Computed values

compound & symmetry & case & method & remark & result & experimental value \\
\hline
GeO$_{8}$PbSi$_{2}$ & C2, monoclinic & - & GGA-PBEsol & - & ρ$_{calc}$ 4.233 g/cm3; mean NN distance 1.681 Å; a-axis length 6.988 Å; b 7.012 Å; lattice parameter c 7.429 Å; conventional unit cell angle β 90.34 ° & - \\
Ba3HfZrO7 & I4mm & - & GGA-PBEsol & - & CBM effective mass 0.52 m_0 & - \\
BGaSb$_{2}$ & P-4m2, tetragonal & - & r²SCAN & - & ρ$_{calc}$ 5.798 g/cm3; mean NN distance 2.420 Å; a-axis length 3.996 Å; lattice parameter c 5.810 Å; ⟨d⟩ from the Sb site to its 4 NNs 2.475 Å & - \\
Te & C2/m, monoclinic & - & GGA-PBEsol & - & V/N 31.2 A^3/atom & Te (P3221): volume = 33.77 Å³/atom (diffraction) \\
Cd$_{2}$S$_{3}$Te$_{2}$Zn$_{3}$ & R3m, rhombohedral & (11-20) in-plane biaxial strain of +1%, no out-of-plane cell relaxation & GGA-PBE & - & computed electronic band gap 0.00 eV & - \\
ferberite (FeO$_{4}$W) & - & +1% [001] uniaxial strain & GGA-PBEsol & - & net magnetization 0.67 μB/atom & - \\
HfNbSi$_{4}$Ti$_{2}$ & Pmmm, orthorhombic & at 2 GPa & LDA & - & DOS within ~0.2 eV of E$_{F}$ 0.569 states/eV per atom & - \\
NiGe & F-43m & - & WC & doubtful: it includes the strain energy of another functional's geometry & relative total energy (Pnma phase taken as zero) 662.2 meV per atom & - \\
sulvanite Cu$_{3}$NbSe$_{4}$ & P-43m, cubic & - & GGA-PBEsol & - & ρ$_{calc}$ 5.678 g/cm3; mean NN distance 2.432 Å; a-axis length 5.597 Å; ⟨d⟩ from the Se site to its 4 NNs 2.434 Å & a = 5.654 Å (powder) \\
BrCdHgP & Pmm2, orthorhombic & at 8 GPa & GGA-PBEsol & - & computed min. direct gap 1.500 eV & - \\
GeTe$_{2}$Zn & P4/mmm, tetragonal & in the ZnCdTe$_{2}$ lattice & SCAN & - & DOS within ~0.2 eV of E$_{F}$ 0.239 states/eV per atom; mean carrier speed at the Fermi energy 5.702 10⁵ m/s & - \\
4H-Cu & P6$_{3}$/mmc, hexagonal & - & MEAM (force field) & - & energy relative to fcc 3.73 meV per atom & - \\
ZrGe3O8 & C222 & - & GGA-PBE & - & directionally averaged hole effective mass (harmonic mean) 2.833 m_0 & - \\
TiVZn6 & P4/mmm & - & PW91 & - & DOS within ~0.2 eV of E$_{F}$ 0.678 states/eV per atom & - \\
Ba$_{2}$N$_{2}$O$_{12}$Si$_{6}$Sr & P3, trigonal & at 12 GPa & GGA-PBEsol & - & V/N 11.8 A^3/atom & - \\
Cu$_{5}$Ni$_{3}$ & Cm, monoclinic & +1.5% (001) biaxial strain & GGA-PBEsol & - & elastic strain energy 3.442 meV per atom; average of the two in-plane principal stresses (tension taken as positive) 3.379 GPa & - \\
F$_{2}$H$_{2}$LiY & R3m, rhombohedral & - & HSE06@PBE & - & computed electronic band gap 4.95 eV & - \\
C$_{2}$N$_{2}$NbTa$_{7}$ & Pm, monoclinic & - & r²SCAN & - & DOS within ~0.4 eV of E$_{F}$ 0.365 states/eV per atom & - \\
O$_{6}$SnSr$_{2}$Ti & Pmm2, orthorhombic & - & r²SCAN & doubtful & directionally averaged hole effective mass (harmonic mean) 1.129 m_0 & - \\
CoMgO$_{2}$ & Pmmm, orthorhombic & +2% (100) biaxial strain & LDA & - & d$_{max}$ from Mg to its first coordination shell 2.119 Å; out-of-plane strain normal to (100) -1.429 % & - \\
Be$_{3}$MgO$_{4}$ & P3m1, trigonal & - & r²SCAN & - & V/N 8.1 A^3/atom & - \\
B$_{2}$Re$_{2}$Ru & P4/mbm, tetragonal & - & LDA & - & DOS within ~0.2 eV of E$_{F}$ 0.625 states/eV per atom & - \\
BaSrNb2O6 & Fm-3m & - & MACE-MPA-0 (machine-learned potential) & without LO-TO splitting & highest phonon wavenumber at q = 0 (without LO–TO splitting) 657 1/cm & - \\
α-Al2O3 & R-3c & - & SevenNet-0 (machine-learned potential) & - & V/N 8.8 A^3/atom & volume = 8.50 Å³/atom (diffraction) \\
Cd$_{3}$S$_{5}$Zn$_{2}$ & R3m, rhombohedral & +1% [11-20] uniaxial strain & GGA-PBE & - & CBM effective mass 0.14 m_0 & - \\
AuMnSb & I-4m2 & - & GGA-PBEsol & - & V/N 21.5 A^3/atom & AuMnSb (F-43m): volume = 21.58 Å³/atom (diffraction) \\
Co$_{2}$Mn$_{3}$Ni & P-3m1, trigonal & - & GGA-PBE & - & V/N 11.9 A^3/atom & - \\
Ag & P6/mmm, hexagonal & - & GGA-PBE & without LO-TO splitting & highest phonon wavenumber at q = 0 (without LO–TO splitting) 161 1/cm & - \\
NbO$_{2}$SeSr & P4/mmm, tetragonal & at 10 GPa & LDA & - & V/N 15.6 A^3/atom & - \\
CeOTe & P3m1, trigonal & - & LDA & doubtful & DOS within ~0.2 eV of E$_{F}$ 0.733 states/eV per atom; spin polarisation of the electronic states near the Fermi level 20.59 % & - \\
Co$_{3}$Fe & Pm-3m, cubic & - & LAK & - & V/N 11.8 A^3/atom & - \\
rock-salt CsF & - & - & GGA-PBEsol & - & bulk modulus K 26 GPa & bulk modulus = 23.5 GPa (rock-salt) \\